* FeMn₄Ni₄ (I4/mmm): GGA-PBEsol (remark: not the ground state; doubtful) E_f 0.0 eV atom⁻¹
* BaMgCu (P4/nmm): GGA-PBEsol E_f 0.0 eV atom⁻¹
* PdPt₇Si₄ (I4̄2m): PET-OMat-S (machine-learned potential) E_f -0.7 eV atom⁻¹
* SrMgGa₄ (P6̄m2): r²SCAN E_f -0.4 eV atom⁻¹
* Li2ZnGeSe4 (I-42m): GGA-PBEsol E_f -0.7 eV atom⁻¹
* PdSiS3 (C2/m): rVV10 E_f -0.6 eV atom⁻¹
* BaPtO₃ (P6₃mc): SevenNet-0+D3(BJ) (machine-learned potential) E_f -1.5 eV atom⁻¹
* antifluorite Be₂Si: HSE E_f 0.3 eV atom⁻¹
* B2 ScZn (Pm3̄m): r²SCAN E_f -0.4 eV atom⁻¹; vs expt.: formation enthalpy -83 kJ/mol (298 K, high-temperature direct synthesis calorimetry)
* InBiS₃ (Pnma): GGA-PBEsol E_f -0.5 eV atom⁻¹
* BaCdOS (P6₃mc): r²SCAN E_f -1.9 eV atom⁻¹
* TiRhCu (C2/c): AM05 (remark: doubtful: it includes the strain energy of another functional's geometry) E_f -0.5 eV atom⁻¹
* NaMgBi (R3̄m): GGA-PBEsol E_f -0.4 eV atom⁻¹
* ordered Hg₀.₅Zn₀.₅Te (I4̄2d): PET-MAD-S 1.6+D3(BJ) (machine-learned potential) E_f -0.4 eV atom⁻¹
* LuH₂Br (R3̄m): optPBE-vdW E_f -1.2 eV atom⁻¹
* LiGaSe₂ (P4̄m2): RPA@r²SCAN E_f -1.1 eV atom⁻¹
* SrPtAuZn (R3m): r²SCAN+SOC (remark: doubtful: it includes the strain energy of another functional's geometry) E_f -0.7 eV atom⁻¹
* NaBC (P6₃/mmc): LAK E_f -0.2 eV atom⁻¹
* Ba₂AsTaO₆ (Fm3̄m): OFR2 E_f -2.6 eV atom⁻¹
* Na₂ZnGeSeS₃ (Cm): GGA-PBEsol E_f -0.8 eV atom⁻¹
* ZrPt2Se4Te2 (P3m1): optB88-vdW E_f -0.7 eV atom⁻¹
* D019 Ti3In (P63/mmc): r²SCAN+SOC E_f -0.2 eV atom⁻¹
* LaPt₂Si (R3̄m): vdW-DF2 E_f -1.0 eV atom⁻¹
* LiSr₂NTe (P4/mmm): PBEsol+D3 E_f -1.3 eV atom⁻¹